We ran DFT (r2SCAN) on a N dopant on an O site (N_O) (3-fold site) in GaInMn2O6 (R3) (1/24 substitution) and found that its lattice constant a is 5.113 Å, its cell length c is 13.97 Å, its average distance from the dopant site to its 3 nearest neighbors is 1.949 Å and its volume change per atom is -0.601 %.

In the lab, Ag2GeS3 (Cmc21) shows a = 11.79, b = 7.075, c = 6.342 Å (powder XRD refinement, on the paper's own axes) and a density of 4.828 g/cm³ (orthorhombic, calculated from lattice parameters, X-ray). When Ag2GeS3 (Cmc2_1) is calculated with hybrid DFT (HSE06), the lattice constant a is 11.95 Å, the b lattice parameter is 7.056 Å, the cell length c is 6.440 Å, the volumetric mass density is 4.705 g/cm³, the avg. NN distance rNN is 2.311 Å and the average bond length from Ge to its 4 closest atoms is 2.241 Å.